Compound  Space group  System  measured  Method  Remark  Result
HfTiNbSe$_6$ (hafnium titanium niobium selenide)  R3  -  -  LDA (VWN)  doubtful: it includes the strain energy of another functional's geometry  excess enthalpy over a mechanical mixture of R$\bar{3}$ Hf$_2$NbSe$_6$ and R$\bar{3}$ Ti$_2$NbSe$_6$ 7.586 meV/atom
LiSrP (lithium strontium phosphide)  P$\bar{6}$m2  under biaxial strain of -2.4% in the (11$\bar{2}$0) plane  -  AM05  -  lowest q = 0 optical phonon frequency ν$_{opt}$ (minus sign if imaginary) 145.0 cm-1
Mo-Ru-Ni compound MoRu$_2$Ni  P$\bar{6}$m2  1.5 GPa  -  GGA-PBEsol  -  phonon-limited basal-plane resistivity at 300 K 22.24 μΩ cm; phonon resistivity ρ$_{ph}$ parallel to c at T = 300 K 28.99 μΩ cm; electron-phonon coupling constant λ 0.718; electron mean free path at 300 K 2.734 nm
ScTiSi (scandium titanium silicide)  P4/nmm  -  -  r²SCAN  -  calculated energy gap 0.00 eV
Cd$_2$Zn$_3$Se$_4$Te  Imm2  -  -  GGA-PBEsol  -  bulk modulus B$_0$ 56 GPa
Pd4Ag4AlGa  Cmmm  -  -  PET-OMAD-S (machine-learned potential)  -  V/N 15.2 Å3/atom
pyrite-type SnO$_2$  Pa$\bar{3}$  applied [110]–[001] shear of +1.5%  unstrained SnO2 (rutile, P42/mnm): band gap = 3.7 eV  HISS  -  calculated minimum direct energy gap 4.192 eV; energy relative to the unstrained structure 1.064 meV/atom; shear component of the stress tensor 2.117 GPa
Ba$_2$La$_2$O$_2$S$_3$  C2/m  -  -  r²SCAN  -  lowest q = 0 optical phonon frequency ν$_{opt}$ (minus sign if imaginary) 63.03 cm-1; ε$_∞$ (isotropic average) 4.582; direction-averaged n(0) 2.141
LaZrCu2Sb2  P-3m1  -  -  GGA-PBEsol  -  lowest q = 0 optical phonon frequency ν$_{opt}$ (minus sign if imaginary) 71.46 cm-1; phonon-limited basal-plane resistivity at 300 K 55.47 μΩ cm; phonon resistivity ρ$_{ph}$ parallel to c at T = 300 K 48.10 μΩ cm; electron-phonon coupling constant λ 0.380; electron mean free path at 300 K 5.012 nm
YScN$_2$ (yttrium scandium nitride)  Pmmn  -  -  N12  -  ΔE$_f$ -1.60 eV/atom
TiNbMoAl  P4mm  +5.4% shear strain between [001] and [110]  -  PBEsol+DMFT  -  highest long-lived on-site d-electron moment in the paramagnetic (PM) phase 0.106 μB; maximum short-time (τ = 0) d-shell moment 1.746 μB; quasiparticle mass enhancement 1.107
MoN (molybdenum nitride)  P6$_3$/mmc  -  -  GGA-PBEsol  -  lowest q = 0 optical phonon frequency ν$_{opt}$ (minus sign if imaginary) 115.5 cm-1
TiCoSi (titanium cobalt silicide)  P4/nmm  -  -  LDA  -  ΔE$_f$ -0.85 eV/atom
ScZrPSe  R3m  -  -  LAK  -  ΔE$_f$ -1.51 eV/atom
Sc-Hf-Zr-Ru compound Sc$_3$Hf$_2$ZrRu$_6$  Immm  -  -  r²SCAN  -  V/N 16.6 Å3/atom
Zr$_2$Ti$_2$BiSb (zirconium titanium bismuth antimonide)  I4mm  -  -  PET-OMAD-S (machine-learned potential)  -  bulk modulus B$_0$ 108 GPa
V-Cr-Mo compound V$_4$CrMo$_3$  Fmmm  -  -  GGA-PBEsol  -  V/N 13.6 Å3/atom
MnP-type WP  Pnma  under biaxial strain of +3% in the (001) plane  unstrained WP (Pnma): volume = 14.39 Å³/atom (diffraction)  r²SCAN  -  V/N 15.1 Å3/atom
Co-Pt-Pd compound CoPt$_2$Pd  P4/mmm  -  -  r²SCAN  without LO-TO splitting  highest optical phonon frequency at Γ 254 cm-1
HfTa$_2$V$_3$N$_6$ (hafnium tantalum vanadium nitride)  P$\bar{6}$m2  -  -  HSE  -  calculated energy gap 0.00 eV
LiAg$_4$H$_5$ (lithium silver hydride)  I4/m  -  -  r²SCAN  -  near-Fermi-level density of states (DOS, window half-width ≈ 0.2 eV) 0.017 states/eV per atom
FrRbAg$_2$Te$_2$ (francium rubidium silver telluride)  P$\bar{3}$m1  4.5 GPa  -  PET-MAD-S 1.6+D3(BJ) (machine-learned potential)  -  lowest q = 0 optical phonon frequency ν$_{opt}$ (minus sign if imaginary) 35.48 cm-1
BaMg$_5$P$_4$ (barium magnesium phosphide)  P$\bar{3}$m1  +2.25% strain along the [1$\bar{1}$00] axis, no transverse cell relaxation  -  r²SCAN  -  lowest q = 0 optical phonon frequency ν$_{opt}$ (minus sign if imaginary) 68.79 cm-1; ε$_∞$ (isotropic average) 7.684; direction-averaged n(0) 2.772
TeP$_2$O$_6$F$_2$  P$\bar{3}$  -  -  HSE06+D3  without LO-TO splitting  highest optical phonon frequency at Γ 1090 cm-1
CuSnF$_6$ (copper tin fluoride)  P$\bar{1}$  uniaxial strain ε = -4.5% along [010]  -  HSE  without LO-TO splitting  highest optical phonon frequency at Γ 632 cm-1
Ba$_2$CaSrNb$_2$O$_9$  P$\bar{3}$m1  -  -  GGA-PBEsol  -  highest Gamma-point phonon wavenumber of the calculated cell 823.7 cm-1
NiPSe  P3m1  -  -  LDA  without LO-TO splitting  highest optical phonon frequency at Γ 322 cm-1
Y$_2$C electride  R$\bar{3}$m  under biaxial strain of +0.8% in the (0001) plane  -  BEEF-vdW  -  lowest q = 0 optical phonon frequency ν$_{opt}$ (minus sign if imaginary) 125.4 cm-1
Zr-Zn-Ga compound ZrZnGa$_2$  P4/mmm  -  -  vdW-DF2  -  lowest q = 0 optical phonon frequency ν$_{opt}$ (minus sign if imaginary) 105.8 cm-1
ZrHgTe2  R-3m  -  -  GGA-PBEsol  -  near-Fermi-level density of states (DOS, window half-width ≈ 0.2 eV) 0.289 states/eV per atom; mean Fermi speed 5.530 10⁵ m/s; Voigt–Reuss–Hill shear modulus 16.89 GPa; VRH Young's modulus 42.27 GPa; elastic tensor component C$_{11}$ 66.33 GPa; elastic tensor component C$_{12}$ 14.86 GPa
CaCdAsCl  R$\bar{3}$m  -  -  PET-OMAD-S+D3(BJ) (machine-learned potential)  -  bulk modulus B$_0$ 48 GPa
Hf-Ti-Nb-Cu compound HfTiNbCu  P4mm  -  -  WC  -  ΔE$_f$ -0.03 eV/atom